{"compound": "rhombohedral Bi", "space_group": "R-3m", "system": "+1.5% uniaxial strain along [1-100]", "method": "BEEF-vdW", "remark": "without LO-TO splitting", "highest optical phonon frequency at Γ [cm^-1]": 104, "measured": "unstrained Bi (rhombohedral, R-3m): highest zone-centre phonon = 90 cm⁻¹ (single crystal, 300 K, Raman scattering)"}
{"compound": "Al4NAs2Bi", "space_group": "I-4", "method": "PET-OMAD-S (machine-learned potential)", "remark": "without LO-TO splitting", "highest optical phonon frequency at Γ [cm^-1]": 540}
{"compound": "RbK2ScCl6", "space_group": "R-3", "method": "GGA-PBEsol", "remark": "without LO-TO splitting", "highest optical phonon frequency at Γ [cm^-1]": 281}
{"compound": "Li2AgBiS4", "space_group": "I-42m", "method": "GGA-PBEsol", "remark": "without LO-TO splitting", "highest optical phonon frequency at Γ [cm^-1]": 399}
{"compound": "HfNb2Mo", "space_group": "P4/mmm", "method": "r²SCAN", "remark": "without LO-TO splitting", "highest optical phonon frequency at Γ [cm^-1]": 222}
{"compound": "CsVN2", "space_group": "Fd-3m", "method": "GGA-PBEsol", "remark": "without LO-TO splitting", "highest optical phonon frequency at Γ [cm^-1]": 1037}
{"compound": "In3AlAs4", "space_group": "I-42m", "method": "r²SCAN", "remark": "without LO-TO splitting", "highest optical phonon frequency at Γ [cm^-1]": 341}
{"compound": "SeO2", "space_group": "Pmc21", "system": "+2% uniaxial strain along [010]", "method": "rVV10", "remark": "doubtful: it relaxed to a cell whose proportions differ from the given one's by over 8%; without LO-TO splitting", "highest optical phonon frequency at Γ [cm^-1]": 854}
{"compound": "HfCuAg", "space_group": "I4mm", "method": "PET-OMat-S (machine-learned potential)", "remark": "without LO-TO splitting", "highest optical phonon frequency at Γ [cm^-1]": 173}
{"compound": "Li2BaSnO4", "space_group": "I-42m", "method": "rigid-ion Morse (force field)", "remark": "without LO-TO splitting", "highest optical phonon frequency at Γ [cm^-1]": 688}
{"compound": "Hf2S2SeTe", "space_group": "P3m1", "method": "rVV10", "remark": "without LO-TO splitting", "highest optical phonon frequency at Γ [cm^-1]": 299}
{"compound": "CuAu-ordered copper indium sulfide", "space_group": "P-4m2", "system": "(110)-plane biaxial strain: +3%", "method": "BEEF-vdW", "remark": "without LO-TO splitting", "highest optical phonon frequency at Γ [cm^-1]": 272, "measured": "unstrained CuInS2 (I-42d): highest zone-centre phonon = 328 cm⁻¹ (infrared spectroscopy)"}